InGa2N3 (space group Cmc2_1) by DFT (PBEsol) => mean atomic volume 12.6 A^3/atom
cubic CdSe (space group F-43m) by PET-OMAD-S+D3(BJ) (machine-learned potential) => mean atomic volume 27.3 A^3/atom; vs expt.: CdSe (P63mc): volume = 28.05 Å³/atom (diffraction)
TiAs (space group P6_3/mmc) by SevenNet-0 (machine-learned potential) => mean atomic volume 17.5 A^3/atom
La3LuO6 (space group P3m1) by DFT (PBE) => mean atomic volume 15.6 A^3/atom
AuAg3In (space group Cm) by DFT (PBEsol) => mean atomic volume 17.9 A^3/atom
Ag3W (space group Fm-3m) by SevenNet-0 (machine-learned potential) => mean atomic volume 17.3 A^3/atom
Co (space group Fm-3m) by DFT (LDA) => mean atomic volume 10.1 A^3/atom; vs expt.: volume = 11.13 Å³/atom (291 K, diffraction)
RuIr (space group R-3m) by DFT (PBEsol) => mean atomic volume 13.7 A^3/atom
ordered SnSe0.375S0.625 (space group Cm) by rev-vdW-DF2 => mean atomic volume 25.7 A^3/atom
CeIr3 (space group R-3m) by DFT (LDA) => mean atomic volume 17.3 A^3/atom; vs expt.: volume = 17.65 Å³/atom (diffraction)
ordered Sn0.5Ge0.5O2 (space group P2) by DFT (r2SCAN) => mean atomic volume 16.2 A^3/atom
CoNiB2 (space group Pmc21) by DFT (PBE) => mean atomic volume 7.9 A^3/atom
ordered Al0.75Ga0.25N (space group Cm) by DFT (PBE) => mean atomic volume 10.9 A^3/atom
Sr2HfZrS6 (space group I4/m) by MACE-MPA-0 (machine-learned potential) => mean atomic volume 24.0 A^3/atom
InGaAl2O6 (space group Cm) by MACE-MPA-0+D3(BJ) (machine-learned potential) => mean atomic volume 10.9 A^3/atom
ordered Ga0.5Al0.5N (space group R-3m) by DFT (PBE) => mean atomic volume 9.1 A^3/atom
anti-CdI2-type Ag2F by DFT (PBE) => mean atomic volume 15.5 A^3/atom; vs expt.: volume = 14.56 Å³/atom (diffraction)
MgZnSiGeO6 (space group R3) by rigid-ion Morse (force field) => mean atomic volume 9.5 A^3/atom
O2-LiCoO2 (space group P6_3mc) by DFT (PBEsol) => mean atomic volume 8.0 A^3/atom; vs expt.: LiCoO2 (R-3m): volume = 8.06 Å³/atom (diffraction)
cubic HfO2 (space group Fm-3m) by DFT (PBEsol) => mean atomic volume 10.7 A^3/atom; vs expt.: volume = 11.15 Å³/atom (diffraction)
fcc Cu by DFT (PBEsol) => mean atomic volume 11.4 A^3/atom; vs expt.: volume = 11.81 Å³/atom (diffraction)
Sn2ZrTiO6 (space group P4mm) by LDA+U (remark: doubtful: it relaxed to a cell whose proportions differ from the given one's by over 8%) => mean atomic volume 13.2 A^3/atom
rock-salt CaTe (space group Fm-3m) by LAK => mean atomic volume 33.5 A^3/atom; vs expt.: volume = 31.93 Å³/atom (diffraction)
Ta3Pb3SeS5 (space group P31m) by DFT (PBE) => mean atomic volume 22.8 A^3/atom